| crystal | space group | case | lab value | functional | remark | result |
|---|---|---|---|---|---|---|
| ditantalum pentoxide | Cmmm | ε_biax = -1% in the (100) plane | - | GLLB-SC | - | hole mass (harmonic mean over directions) 2.828 m_e |
| In2ScAlO6 | P4/mmm | - | - | PBEsol | without LO-TO splitting | highest zone-center phonon frequency 828 cm⁻¹ |
| ScNi4As2 | P42/mnm | - | - | PBE | - | formation energy -0.58 eV per atom |
| RbBSe3 | P2_1/c | - | volume = 26.77 Å³/atom (diffraction) | PBEsol | - | volume 26.3 Å³ per atom |
| CuSn3O4 | P4mm | - | - | LAK | - | density of states within about 0.2 eV of the Fermi level 0.191 states/eV per atom |
| K4Fe2O5 | P2_1/c | - | - | PBE+U | - | largest spin moment on one atom 4.110 μB |
| LaScO3 | P3m1 | at 3 GPa | LaScO3 (Pnma) at ambient pressure: band gap = 6.0 eV (onset of optical conductivity) | LDA | - | calculated band gap 3.51 eV |
| InAl3O6 | R3 | - | - | r2SCAN | - | mean electron effective mass 0.39 electron masses |
| SiGe5P8 | Pm | - | - | LDA | - | formation energy 0.21 eV per atom |
| Mg2ZnO3 | P-3m1 | ε_[0001] = -3.6%, uniaxial | - | BLYP | - | volume 9.9 Å³ per atom |
| YMnGe3 | Cmmm | - | - | PBE | - | net magnetic moment 0.00 μB per atom |
| CoAl2 | Cmmm | P = 10 GPa | - | r2SCAN | - | volume 11.8 Å³ per atom |
| KCuH2O2 | C2 | P = 2.5 GPa | - | PBE+D3(BJ) | doubtful | hole mass (harmonic mean over directions) 4.851 m_e |
| GeSiN2O | P2_1 | - | - | PBE | - | lowest optical phonon at the zone centre (negative if imaginary) 155.9 cm⁻¹; mean electronic relative permittivity 3.704; long-wavelength refractive index (mean over directions) 1.925 |
| 2H-aluminium nitride | - | ε_biax = +0.75% in the (0001) plane | unstrained AlN (hexagonal, P63mc): band gap = 6.0 eV | GW (G₀W₀@PBEsol) | - | calculated smallest direct gap 5.764 eV |
| LuCdGe | P6_3mc | - | - | PET-MAD-S 1.6 (machine-learned potential) | - | shear modulus (Hill average) 30.21 GPa; Young's modulus (Hill average) 80.03 GPa; elastic constant C11 112.8 GPa; elastic constant C12 79.93 GPa; elastic constant C13 49.41 GPa; elastic constant C33 106.7 GPa |
| YLuTa2O8 | P2 | - | - | PBEsol | - | bulk modulus 153 GPa |
| Ta4Co6RuCu | Cm | - | - | PBEsol | - | mean distance from the Ru site to its 12 nearest neighbours 2.610 Å |
| CsV2F7 | C2/c | - | - | PBE+U | - | lattice constant a 22.09 Å; lattice constant b 5.537 Å; lattice constant c 5.573 Å; β of the conventional cell 104.6 ° |
| LiGaGe | P6_3mc | ε_biax = -1% in the (0001) plane | - | PBE | doubtful | density of states within about 0.2 eV of the Fermi level 0.068 states/eV per atom |
| Au2Cu2InSn | I4mm | - | - | r2SCAN | - | lattice constant a 4.025 Å; lattice constant c 13.26 Å; density 11.66 g/cm³; mean distance to the nearest neighbour 2.692 Å; shortest distance from Sn to its first shell of neighbours 2.759 Å; longest distance from Sn to its first shell of neighbours 2.942 Å |
| tetragonal La2CoO4 | I4/mmm | - | - | SevenNet-l3i5 (machine-learned potential) | - | bulk modulus 123 GPa |
| SnGePbSiO8 | Imm2 | - | - | SevenNet-l3i5 (machine-learned potential) | without LO-TO splitting | highest zone-center phonon frequency 746 cm⁻¹ |
| aluminium orthovanadate | Cmmm | - | - | PBE | without LO-TO splitting | highest zone-center phonon frequency 790 cm⁻¹ |